DFT results

PET-MAD-S 1.6 (machine-learned potential) gives rutile-type O₂Zr (P4₂/mnm) (+3.6% biaxial strain in the (001) plane) (remark: without LO-TO splitting) a maximum zone-center phonon frequency (no LO-TO splitting) of 724 1/cm. Experimentally, unstrained O2Zr (monoclinic, P21/c) has a highest zone-centre phonon of 753 cm⁻¹ (powder, Raman spectroscopy).

PET-OMat-S (machine-learned potential) gives NbWTi2O8 (Cm) (remark: doubtful: it relaxed to a cell whose proportions differ from the given one's by over 8%; without LO-TO splitting) a maximum zone-center phonon frequency (no LO-TO splitting) of 701 1/cm.

MEAM (force field) predicts that cubic Al₃Co (Pm3̄m) (+3% uniaxial strain along [111], other dimensions held) (remark: without LO-TO splitting) has a maximum zone-center phonon frequency (no LO-TO splitting) of 394 1/cm.

PBE gives orthorhombic GeO₃Sn (Amm2) (on the lattice of GeTiO3) (remark: without LO-TO splitting) a maximum zone-center phonon frequency (no LO-TO splitting) of 847 1/cm.

PBEsol gives AlB2 (P6/mmm) (remark: without LO-TO splitting) a maximum zone-center phonon frequency (no LO-TO splitting) of 991 1/cm. Experimentally, it has a highest zone-centre phonon of 980 cm⁻¹ (hexagonal AlB2-type, Raman scattering).

AM05 gives hexagonal close-packed Cd (-2% biaxial strain in the (0001) plane) (remark: without LO-TO splitting) a maximum zone-center phonon frequency (no LO-TO splitting) of 119 1/cm.

PET-OMAD-S (machine-learned potential) gives GaAlN2 (P3m1) (-2.4% biaxial strain in the (0001) plane) (remark: without LO-TO splitting) a maximum zone-center phonon frequency (no LO-TO splitting) of 710 1/cm.

PBE predicts that ZnSiN2 (R-3m) (-3% biaxial strain in the (0001) plane) (remark: without LO-TO splitting) has a maximum zone-center phonon frequency (no LO-TO splitting) of 748 1/cm.

PBEsol gives zinc blende GaN (at 8 GPa) (remark: without LO-TO splitting) a maximum zone-center phonon frequency (no LO-TO splitting) of 565 1/cm. In the lab, GaN (F-43m) at ambient pressure shows a highest zone-centre phonon of 552 cm⁻¹.

WC predicts that rutile GeO2 (P42/mnm) (+1.6% uniaxial strain along [100], other dimensions held) (remark: without LO-TO splitting) has a maximum zone-center phonon frequency (no LO-TO splitting) of 789 1/cm. In experiments on unstrained GeO2 (rutile-type, P42/mnm), the highest zone-centre phonon is 873 cm⁻¹ (300 K, micro-Raman spectroscopy).

PBEsol predicts that 2H-AlCuO₂ (P6₃/mmc) (remark: without LO-TO splitting) has a maximum zone-center phonon frequency (no LO-TO splitting) of 835 1/cm. In the lab, AlCuO2 (delafossite, R-3m) shows a highest zone-centre phonon of 767 cm⁻¹ (powder, Raman spectroscopy).

MACE-MPA-0 (machine-learned potential) gives hexagonal Au₃PtTh₂ (P6̄m2) (remark: without LO-TO splitting) a maximum zone-center phonon frequency (no LO-TO splitting) of 139 1/cm.